[PET-OMat-S (machine-learned potential)] AgGaSe2 (Cm): cell volume per atom = 27 Å³ per atom [measured: AgGaSe2 (I-42d): volume 24.42 Å³/atom (diffraction)]
[HSE06] RbK2Yb3S6 (C2/m, monoclinic): cell volume per atom = 27 Å³ per atom
[rVV10] Co3Al4 (I4/mmm), +0.75% biaxial strain in the (001) plane: cell volume per atom = 13 Å³ per atom
[GGA-PBEsol] MgZn4Se2Te3 (C2/m, monoclinic), at 1.5 GPa: cell volume per atom = 21 Å³ per atom
[SCAN] MgCdSTe (R3m): cell volume per atom = 29 Å³ per atom
[EAM (force field)] L10 CoPt (P4/mmm, tetragonal): cell volume per atom = 13 Å³ per atom [measured: volume 13.34 Å³/atom (diffraction)]
[vdW-DF3-opt2] Xe (Fm-3m): cell volume per atom = 57 Å³ per atom
[r²SCAN] Ta2Ni5Pd5 (Pmmm, orthorhombic), -1% uniaxial strain along [010]: cell volume per atom = 13 Å³ per atom
[r²SCAN] Sc2InP (R-3m): cell volume per atom = 22 Å³ per atom
[GGA-PBEsol] HfNbF6 (Fm-3m, cubic): cell volume per atom = 18 Å³ per atom
[GGA-PBEsol] Ti3VPt2Si3 (P3m1, trigonal): cell volume per atom = 17 Å³ per atom
[r²SCAN] LuCoNiAs2 (P4/nmm): cell volume per atom = 15 Å³ per atom
[OFR2] B2 FeSi: cell volume per atom = 10 Å³ per atom
[PET-OMAD-S (machine-learned potential)] SrHfO3 (Cmcm), -2% uniaxial strain along [100]: cell volume per atom = 20 Å³ per atom
[GGA-PBEsol] Sc3Ru2Ga (P4/mmm, tetragonal), -2% biaxial strain in the (001) plane: cell volume per atom = 16 Å³ per atom
[PET-OMAD-S (machine-learned potential)] WPt4 (I4/m): cell volume per atom = 15 Å³ per atom
[r²SCAN] Sr2Ti2Sb2OF2 (I4/mmm), -1% biaxial strain in the (001) plane: cell volume per atom = 20 Å³ per atom
[PET-MAD-S 1.6 (machine-learned potential)] La2SbTe (Fd-3m, cubic): cell volume per atom = 35 Å³ per atom
[GGA-PBEsol] LiF5 (I4_1/amd, tetragonal): cell volume per atom = 11 Å³ per atom
[r²SCAN] U3Si (I4/mcm, tetragonal): cell volume per atom = 19 Å³ per atom [measured: volume 19.77 Å³/atom (diffraction)]
[GGA-PBEsol] Li7Cu (Cmmm, orthorhombic): cell volume per atom = 18 Å³ per atom
[r²SCAN] Ir3Al (I4/mcm, tetragonal), at 10 GPa: cell volume per atom = 14 Å³ per atom
[r²SCAN] LaFeCo (Imma, orthorhombic): cell volume per atom = 17 Å³ per atom
[r²SCAN] Rb3Ag3As2 (R-3m): cell volume per atom = 30 Å³ per atom